Simulation summary

* Zn2BiS (R-3m): AM05 theoretical E_g 0.00 eV
* Ca₂CoO₃ (P3̄m1), constrained to the Ca₂MnO₃ lattice: LDA magnetic moment per atom 0.50 μB per atom
* La₆CuAuGa₄ (I4/mmm): HSE06 mean atomic volume 26.7 A^3/atom
* Cd₂ZnTe₃ (P3m1): HSE06 a-axis lattice constant 4.538 Å, lattice parameter c 11.17 Å, D_calc 5.611 g/cm3, mean nearest-neighbour (NN) spacing 2.750 Å
* BaMg₂Ag₃ (P6/mmm): r²SCAN+SOC electronic density of states near the Fermi level (within about 0.4 eV) 0.474 states/eV per atom
* CsCl3 (R-3m): r2SCAN static ε_r 8.4
* PtPdNi₂Si₂ (P4mm): LAK mean atomic volume 13.1 A^3/atom
* CsBr₂ (C2/m): SG4 mean atomic volume 46.3 A^3/atom
* In₃Ga₃SeS₂Te₃ (P1): LDA (remark: doubtful: it relaxed to a cell whose proportions differ from the given one's by over 8%) m_h* (harmonic average over directions) 0.187 m₀, InGaSeTe–InGaSTe mixing energy (Cm endmembers as reference) -0.129 meV per atom
* Sr₂PtSe (P4/mmm), constrained to the Ba₂PtSe lattice: DD-RSH-CAM theoretical smallest direct gap 1.970 eV
* TaCoSi (F4̄3m): SevenNet-0 (machine-learned potential) largest normal-mode wavenumber at the simulation cell's Brillouin-zone center 316.6 cm-1
* Ga₃Al₂BAs₆ (P3m1): LDA enthalpy of formation -0.20 eV atom⁻¹
* MoCl₆ (P3̄1m), P = 1 GPa: HSE06+D3 (remark: without LO-TO splitting) highest Γ-point phonon frequency 406 cm-1
* TaRuNiCu (Pmmm), -1.6% biaxial strain in the (001) plane: HSE06 (remark: without LO-TO splitting) highest Γ-point phonon frequency 262 cm-1
* Fe₈SbAs₂P (Imm2): rev-vdW-DF2 (remark: doubtful: it includes the strain energy of another functional's geometry) Fe₄SbAs–Fe₄AsP mixing energy (Imma endmembers as reference) 35.90 meV per atom
* MnFeAs₄ (P2/m): MACE-MPA-0 (machine-learned potential) mean atomic volume 15.5 A^3/atom
* tantalum(V) oxide (C2/m): PBEsol elastic Debye temperature θ_D 260.9 K
* Ru7Pd (Im-3m), on the lattice of Fe7Pd: HSE06 theoretical E_g 0.00 eV
* wurtzite boron monoarsenide (P6₃mc), (101̄0) biaxial strain, ε = +1%: PBEsol+D3 mean atomic volume 13.7 A^3/atom; vs expt.: unstrained BAs (F-43m): volume 13.63 Å³/atom (diffraction)
* MgAg₂SiSe₄ (Pmn2₁): r2SCAN static ε_r 8.4
* cristobalite-type aluminum orthophosphate (I4̄), uniaxial strain ε = +0.75% along [100]: GAM mean atomic volume 15.8 A^3/atom; vs expt.: unstrained AlPO4 (P3121): volume 12.89 Å³/atom (diffraction)
* CaNiGa₆ (P4/mmm): MACE-MPA-0 (machine-learned potential) enthalpy of formation -0.37 eV atom⁻¹
* Zr₂Co (I4/mcm): r2SCAN (remark: without LO-TO splitting) highest Γ-point phonon frequency 207 cm-1
* HgAl4Sb4S (R3m): HSE06 mean atomic volume 28.7 A^3/atom
* YFI₂ (P6₃/mmc), ε_biax = +3% in the (112̄0) plane, all other strains zero: DD-RSH-CAM theoretical smallest direct gap 4.669 eV
* Ra₂LaSbO₆ (R3̄), uniaxial strain ε = -0.75% along [112̄0]: r2SCAN (remark: doubtful: the reference from which the result counts may be unsound) energy difference ΔE with respect to the unstrained lattice -0.052 meV per atom
* NaLaHf2O6 (R3): r2SCAN (remark: without LO-TO splitting) highest Γ-point phonon frequency 814 cm-1
* Cu2Ga2STe3 (C2): PET-MAD-S 1.6 (machine-learned potential) lowest optical-branch frequency at the BZ center (negative for an imaginary mode) 60.18 cm-1
* TlHBr (Immm): PBEsol m_h* (harmonic average over directions) 0.529 m₀
* WMoPd₄ (P4/mmm): EAM (force field) B_0 145 GPa
* Ta₃Se₂ (I4/mmm): vdW-DF-cx (remark: doubtful: it includes the strain energy of another functional's geometry) enthalpy of formation -0.48 eV atom⁻¹
* BaCu2GeS4 (P3121), -0.8% biaxial strain in the (0001) plane: PBEsol energy difference ΔE with respect to the unstrained lattice 0.977 meV per atom, average of the two in-plane principal stresses (tension taken as positive) -0.941 GPa